Calculated properties

1. zinc cyanamide (space group R-3m, no. 166), -2.4% (11-20) biaxial strain, out-of-plane dimension fixed: hybrid DFT (HSE06) theoretical direct band gap 4.860 eV
2. Al5Sb3O3 (space group Pmm2, no. 25): DFT-LDA formation enthalpy -1.22 eV/atom
3. Rb2WO2F4 (space group C2/m, no. 12), fixed K2WO2F4 cell: r2SCAN0+SOC theoretical electronic band gap 5.28 eV
4. GaAl2N3 (space group Imm2, no. 44), +0.75% [001] uniaxial strain: hybrid DFT (HSE06) theoretical direct band gap 4.570 eV [observed: GaAl2N3 (alloy, P63mc): band gap 4.87 eV (film, optical transmittance and reflectance)]
5. Mn3PdAs (space group P-4m2, no. 115): PBEsol+DMFT largest screened d-shell local moment in the paramagnetic phase 3.588 Bohr magnetons, largest equal-time local magnetic moment of any d shell 3.736 Bohr magnetons
6. NiAs-type PtSn, ε_biax = +0.75% in the (0001) plane: DFT (PBEsol) average volume per atom 20.2 Å³ per atom [observed: unstrained PtSn (P63/mmc): volume 19.78 Å³/atom (diffraction)]
7. Ta5Rh (space group P4/mmm, no. 123): DFT (r2SCAN) DOS near E_F (about ±0.4 eV) 0.789 states/eV per atom
8. TaMo3 (space group Immm, no. 71): BEEF-vdW average volume per atom 16.4 Å³ per atom
9. HfRuBr6 (space group P-31m, no. 162): rVV10 formation enthalpy -1.22 eV/atom
10. Ge2Sc2Se5 (space group R3m, no. 160): rVV10 bulk modulus 34 GPa
11. ordered Sn0.25Ge0.75O (space group Pm, no. 6): r2SCAN+rVV10 (remark: without LO-TO splitting) maximum zone-center phonon frequency (no LO-TO splitting) 678 1/cm
12. LaAsS2 (space group Cm, no. 8): DFT (PBEsol) lowest Γ-point phonon frequency excluding acoustic modes (imaginary reported as negative) 48.37 1/cm
13. ordered Ga1.5Al0.5NAs (space group Cmm2, no. 35): DFT (r2SCAN) lattice parameter along the a axis 7.143 Å, length of lattice vector b 7.206 Å, unit cell dimension c 5.048 Å, calculated density 5.291 g cm⁻³, avg. NN distance r_NN 2.104 Å
14. MnRh2Al3 (space group P4/mmm, no. 123): DFT (PBEsol) DOS near E_F (about ±0.4 eV) 0.470 states/eV per atom, spin polarization near the Fermi level -49.83 %, maximum spin magnetic moment on a single atom 1.738 Bohr magnetons
15. LiSrAs (space group P-6m2, no. 187), fixed LiSrP cell: QSGW theoretical electronic band gap 1.65 eV
16. CuPt-type GaAs0.5Sb0.5: DFT (r2SCAN) DOS near E_F (about ±0.2 eV) 0.014 states/eV per atom